First-principles data

Task: estimate the r²SCAN result for Hf3NbC2Si2 (P-6m2).
Answer: volume per atom 15.0 A^3/atom

Q: What does r2SCAN+rVV10 give for α-tungsten hexachloride (under an applied pressure of 3 GPa) (remark: doubtful)?
A: The conduction-band effective mass is 1.04 m₀.

Q: What does AM05 give for AgAlS2 (silver aluminum sulfide) (P3m1) (-0.5% [11-20] uniaxial strain)?
A: The calculated electronic band gap is 1.82 eV.
In the lab, unstrained AgAlS2 (I-42d) shows a band gap of 3.13 eV (single crystal, room-temperature gap).

Q: What does rev-vdW-DF2 give for MoSe2 (molybdenum diselenide) (P21/m) ((001) biaxial strain, ε = -2.4%)?
A: The volume per atom is 20.9 A^3/atom.